First-principles data

We ran hybrid DFT (HSE06) on Ba3SrLa4N4Se4 in P1 and found that its calculated E$_g$ is 2.2 eV.
When the (001) surface of wolframite-type gallium tantalate (thickness t = 7.4 Å) is calculated with DFT (r2SCAN), the calculated E$_g$ is 3.5 eV. Measurements on bulk GaTaO4 (P2/c) find a band gap of 4.61 eV (powder, diffuse reflectance).
When a (110) slab of intermetallic WMoPt$_4$ (thickness ≈ 8 Å, V substituted for the outermost Mo) is calculated with HSE12s, the calculated E$_g$ is 0.0 eV.
We ran GW (G0W0@r2SCAN) on Ba$_2$GeNAs in P2$_1$/m, no. 11 and found that its calculated E$_g$ is 0.5 eV.
We ran DFT-PBEsol on the (010) surface of intermetallic Nb$_8$Fe in Fmmm, no. 69 (thickness t = 9.7 Å) and found that its calculated E$_g$ is 0.0 eV.
When tungsten molybdenum sulfide (WMo$_4$S$_{10}$) in Cm, no. 8 is calculated with optB88-vdW, the calculated E$_g$ is 0.9 eV. Measurements on Mo0.8W0.2S2 (alloy, P63/mmc) find an optical gap of 1.82 eV (monolayer, PL emission energy, photoluminescence).
When In$_4$AlP$_3$Sb$_2$ in Imm2, no. 44 is calculated with evGW@r2SCAN, the calculated E$_g$ is 0.8 eV.
We ran HSE12 on a (110) slab of ruthenium cobalt nickel silicide (Ru$_2$Co$_2$NiSi$_{10}$) (about 9 Å thick, orientation given in the ordered crystal's axes, with vanadium in place of the outermost cobalt) and found that its calculated E$_g$ is 0.0 eV.
When the (110) surface of intermetallic Ir$_8$Cu in I4/mmm, no. 139 (thickness t = 22.9 Å) is calculated with HSEsol, the calculated E$_g$ is 0.0 eV.
When the (110) surface of intermetallic Nb$_3$Ir$_4$Zn in P4/mmm, no. 123 (thickness t = 4.0 Å) is calculated with DFT-PBEsol, the calculated E$_g$ is 0.0 eV.
When the (11-20) surface of Hf2C in R-3m (8.1 Å film) is calculated with DFT (LDA), the calculated E$_g$ is 0.0 eV.
We ran hybrid DFT (HSE06) on the (11$\bar{2}$0) surface of C40 vanadium disilicide (thickness t = 9.8 Å) and found that its calculated E$_g$ is 0.0 eV. In experiments on bulk VSi2 (P6222), the band gap is 0 eV (a metal, no gap).
We ran DFT (r2SCAN) on the (110) surface of GeSi$_3$ in I$\bar{4}$2d, no. 122 (7.8 Å slab, dangling bonds saturated with H) and found that its calculated E$_g$ is 1.4 eV.
We ran DFT (r2SCAN) on lanthanum yttrium hafnium oxide (LaY$_3$Hf$_4$O$_{14}$) in R$\bar{3}$m, no. 166 and found that its calculated E$_g$ is 4.2 eV.
We ran hybrid DFT (HSE06) on Zn$_2$AlInN$_2$O$_2$ in Pc, no. 7 and found that its calculated E$_g$ is 2.3 eV.
When Mg$_2$Hg$_2$SeTe$_3$ in Cm, no. 8 is calculated with hybrid DFT (HSE06), the calculated E$_g$ is 0.4 eV.
We ran HISS on the (010) surface of LaY5As6 in C2/m (18.5 Å film) and found that its calculated E$_g$ is 0.0 eV.
We ran hybrid DFT (HSE06) on magnesium cadmium selenide (MgCd$_4$Se$_5$) in I$\bar{4}$, no. 82 and found that its calculated E$_g$ is 1.9 eV.
When the (110) surface of cesium gold carbide (CsAuC$_2$) in P4/mmm, no. 123 (thickness t = 6.7 Å) is calculated with DFT (r2SCAN), the calculated E$_g$ is 2.2 eV.
We ran LAK on Hf3ZrO in Pm-3m and found that its calculated E$_g$ is 0.0 eV.
We ran rev-vdW-DF2 on BiSb$_5$Se$_4$S$_2$Te$_3$ in P1, no. 1 and found that its calculated E$_g$ is 0.4 eV.
We ran hybrid DFT (HSE06) on a (001) slab of hafnium oxide (Hf$_2$O) (thickness ≈ 8 Å, Zr substituted for the outermost Hf) and found that its calculated E$_g$ is 0.0 eV.
When the (110) surface of intermetallic MoPt$_5$Cu$_4$ in P4/mmm, no. 123 (thickness t = 7.8 Å) is calculated with HSEsol, the calculated E$_g$ is 0.0 eV.
We ran hybrid DFT (HSE06) on intermetallic InSn$_3$ in I4/mmm, no. 139 and found that its calculated E$_g$ is 0.0 eV.
When the (001) surface of θ-CuGa$_2$ (thickness t = 17.3 Å) is calculated with hybrid DFT (HSE06), the calculated E$_g$ is 0.0 eV.
We ran DFT (r2SCAN) on a (110) slab of barium palladium germanide (Ba$_3$Pd$_2$Ge$_4$) (about 8 Å thick, orientation given in the ordered crystal's axes, with platinum in place of the outermost palladium) and found that its calculated E$_g$ is 0.0 eV.
When the (110) surface of intermetallic AuAgIn in I4mm, no. 107 (thickness t = 4.5 Å) is calculated with DFT (r2SCAN), the calculated E$_g$ is 0.0 eV.
We ran hybrid DFT (HSE06) on the (001) surface of intermetallic Li$_2$AuSn$_2$ in I4$_1$/amd, no. 141 (thickness t = 19.6 Å) and found that its calculated E$_g$ is 0.0 eV.
When the (100) surface of Pd4Si in P4/nbm (11.0 Å film) is calculated with HISS, the calculated E$_g$ is 0.0 eV.
We ran HISS on a two-dimensional structure of nickel vanadium fluoride (NiV$_2$F$_{12}$) in P$\bar{1}$, no. 2 (1L) and found that its calculated E$_g$ is 4.1 eV.
We ran LDA (VWN) on the (001) surface of strontium calcium telluride (SrCa$_2$Te$_3$) in Immm, no. 71 (thickness t = 13.6 Å) and found that its calculated E$_g$ is 1.3 eV.
When SrCaNH in Imma, no. 74 is calculated with DSH, the calculated E$_g$ is 2.8 eV.